First-principles data

We ran r²SCAN+U on Fe2VO5 (P21/c) and found that its calculated bandgap is 1.08 eV.

We ran HSE06 on Rb$_{2}$TeI$_{6}$ (Fm$\bar{3}$m) and found that its calculated bandgap is 1.71 eV. Experimentally, Rb2TeI6 (P4/mnc) has an optical gap of 1.43 eV (optical).

When CaCl$_{2}$F$_{8}$ (I422) is calculated with HSE06, the calculated bandgap is 5.30 eV.

When MgScHfTiO$_{6}$ (R3) is calculated with r2SCAN, the calculated bandgap is 0.75 eV.

We ran r²SCAN+rVV10 on WOI$_{2}$ (P4$_{2}$/mmc) and found that its calculated bandgap is 0.00 eV.

When the scandium aluminum nitride Sc$_{2}$AlN$_{3}$ (P6$_{3}$/mmc) is calculated with r2SCAN, the calculated bandgap is 1.65 eV.

When NaBiReTcO$_{6}$ (R3) is calculated with r2SCAN, the calculated bandgap is 0.33 eV.

When the beryllium aluminum fluoride Be$_{2}$AlF$_{7}$ (R$\bar{3}$) is calculated with HSE06, the calculated bandgap is 10.42 eV.

When ordered K$_{0.75}$Na$_{0.25}$AgNO$_{3}$F (Pm) is calculated with GW (G0W0 from r²SCAN), the calculated bandgap is 5.22 eV.

When the barium indium niobium nitride BaInNb$_{2}$N$_{5}$ (Pnma) is calculated with r²SCAN+rVV10, the calculated bandgap is 1.85 eV.

When GaV2O6 (Cm) is calculated with HSE06, the calculated bandgap is 3.19 eV.

When Cu$_{3}$GeSi$_{2}$O$_{9}$ (P2$_{1}$/m) is calculated with r²SCAN+U, the calculated bandgap is 2.61 eV.

We ran r2SCAN on PtAlNbO6 (Pbcn) and found that its calculated bandgap is 1.80 eV.

We ran DD-r²SCANH on high-pressure clinoenstatite (MgSiO$_{3}$) (C2/c) and found that its calculated bandgap is 8.89 eV. Measurements on MgSiO3 (enstatite, Pbca) find a band gap of 8.8 eV (300 K, normal-incidence specular reflectance).

We ran r2SCAN on the aluminum nitride Al$_{2}$N (Pc) and found that its calculated bandgap is 0.00 eV.

We ran r²SCAN+U on the barium nickel titanium oxide BaNi$_{2}$TiO$_{6}$ (Ama2) and found that its calculated bandgap is 1.58 eV.

We ran r²SCAN+rVV10 on the manganese scandium sulfide Mn$_{2}$Sc$_{2}$S$_{5}$ (C2/m) and found that its calculated bandgap is 1.14 eV.

When Cu$_{2}$SiO$_{3}$ (I4/mmm) is calculated with r2SCAN, the calculated bandgap is 2.07 eV.

We ran HSE06 on the bismuth protactinium sulfide BiPa$_{2}$S$_{6}$ (C2/m) and found that its calculated bandgap is 0.00 eV.

When GeSb2S7 (P-1) is calculated with r²SCAN+rVV10, the calculated bandgap is 1.74 eV.

When Na$_{3}$In$_{2}$ intermetallic (P4$_{1}$32) is calculated with r2SCAN, the calculated bandgap is 0.00 eV.

When the manganese tungsten oxide Mn$_{2}$W$_{2}$O$_{9}$ (Pmmn) is calculated with HSE06, the calculated bandgap is 1.90 eV.

We ran PBEsol on the iron ruthenium silicide FeRuSi (Pnma) and found that its calculated bandgap is 0.00 eV.

When MgSb2S4 (C2/m) is calculated with r²SCAN+rVV10, the calculated bandgap is 1.69 eV.

We ran r2SCAN on MoCoPt2 (P-1) and found that its calculated bandgap is 0.00 eV.

When ZrTi3Mn4Fe4 (P-4m2) is calculated with r2SCAN, the calculated bandgap is 0.00 eV.

When the zinc indium ruthenium oxide Zn$_{2}$InRuO$_{6}$ (R3) is calculated with HSE06, the calculated bandgap is 2.32 eV.

When Sc2NiCu (Amm2) is calculated with r2SCAN, the calculated bandgap is 0.00 eV.

When CdHf2O5 (Cc) is calculated with HSE06, the calculated bandgap is 4.95 eV.

We ran HSE06 on the magnesium scandium chloride MgScCl$_{4}$ (P3m1) and found that its calculated bandgap is 0.78 eV.

When ordered Ba$_{0.5}$Ca$_{0.5}$ZrO$_{3}$ (Imm2) is calculated with HSE06, the calculated bandgap is 5.25 eV.

When CaTiN2 (P4/nmm) (no spin) is calculated with r2SCAN, the calculated bandgap is 1.18 eV.